Calculated properties

BaCa2Pb3S6 [C2/m] by TASK => theoretical band gap 2.96 eV
TiAl3-type Ni₃Ta by HSE => theoretical band gap 0.00 eV
LaLiSTe [R3̄m, #166], +0.75% biaxial strain in the (10-10) plane by r²SCAN => theoretical E_g^dir 2.784 eV
Hf₂LaNbO₈ [I4̄, #82] by HSE => cell volume per atom 12.3 Å³ per atom
KLaO₆Sn₂ [Imm2, #44] by r²SCAN => cell volume per atom 13.3 Å³ per atom
magnesium selenide [P2₁/m, #11], at 1.5 GPa by DFT-LDA => theoretical E_g^dir 1.562 eV [experiment: MgSe (zinc blende, F-43m) at ambient pressure: band gap = 4.05 eV (300 K)]
NSc₂ [P6₃mc, #186], +3.6% biaxial strain in the (11-20) plane, other dimensions held by r²SCAN => average nearest-neighbor distance 2.233 Å, shortest N–neighbor distance in the first coordination shell 2.220 Å, maximum first-shell bond length around nitrogen 2.314 Å
MgV2Se4 [C2/m] by r²SCAN (remark: doubtful: a missing or small moment may come from starting with too little spin, or none) => theoretical band gap 0.00 eV
CHf₃N₃Ru [Pm3̄m, #221] by r²SCAN => crystal density 12.50 g/cc, average nearest-neighbor distance 2.255 Å, unit cell dimension a 4.510 Å, average Ru-site bond length (6 nearest neighbors) 2.255 Å
InMg₃N [Pm3̄m, #221] by DFT-LDA => minimum optical phonon frequency ω_min at the Γ point (imaginary modes negative) 154.4 cm-1
Fe2AlSi [P4/mmm], -2.4% biaxial strain in the (100) plane by SCAN => cell volume per atom 10.3 Å³ per atom
BaSrO4 [Pmmn], 2 + 2 superlattice by GGA-PBEsol => ε_s 11.3
rhombohedral bismuth by HSE12s => minimum optical phonon frequency ω_min at the Γ point (imaginary modes negative) 92.36 cm-1
hexagonal lithium peroxide by r²SCAN => ε_s 8.6
In2GaAs2Sb [P3m1], +1.6% uniaxial strain along [0001] by r2SCAN+SOC => strain energy 2.203 meV/atom, longitudinal stress in uniaxial tension (+) or compression (−) 1.534 GPa
BeAg2TiS4 [I-42m] by r2SCAN+D3(BJ) => ΔH_f -0.87 eV/atom
As₂Ge₂HfZr [P4mm, #99] by HSE => DOS within ~0.2 eV of E_F 0.270 states/eV per atom, arithmetic mean of the Voigt and Reuss shear moduli 73.80 GPa, Young's modulus E in the Hill approximation 184.1 GPa, elastic constant C11 220.7 GPa, elastic constant C12 77.36 GPa, elastic constant C13 62.71 GPa
CuNiTe [F4̄3m, #216] by vdW-DF3-opt1 => cell volume per atom 16.5 Å³ per atom
nickel trialuminide [C2/m, #12], +2% uniaxial strain along [100] by MEAM (force field) => minimum optical phonon frequency ω_min at the Γ point (imaginary modes negative) 153.5 cm-1
Cd₃MgS₄ [P4̄3m, #215], -1.6% biaxial strain in the (001) plane by HSE (remark: without LO-TO splitting) => ω_max(Γ) 337 cm-1
AlPdRhZn [P4mm, #99] by PET-OMat-S (machine-learned potential) => cell volume per atom 14.0 Å³ per atom
magnesium sulphate [Cmcm, #63], at 7.5 GPa by PET-OMAD-S (machine-learned potential) => cell volume per atom 10.1 Å³ per atom [experiment: MgSO4 (Cmcm) at ambient pressure: volume = 11.03 Å³/atom (300 K, diffraction)]
delafossite copper gallium oxide [R3̄m, #166], at 7.5 GPa by GGA-PBEsol => minimum optical phonon frequency ω_min at the Γ point (imaginary modes negative) 128.4 cm-1, mean electronic dielectric constant ε_∞ 6.131, mean long-wavelength refractive index 2.476, optical anisotropy Δn (n_e − n_o) -0.335
CMo₂N₃Nb₂ [Pmm2, #25] by GGA-PBEsol => Debye temperature (elastic) 799.2 K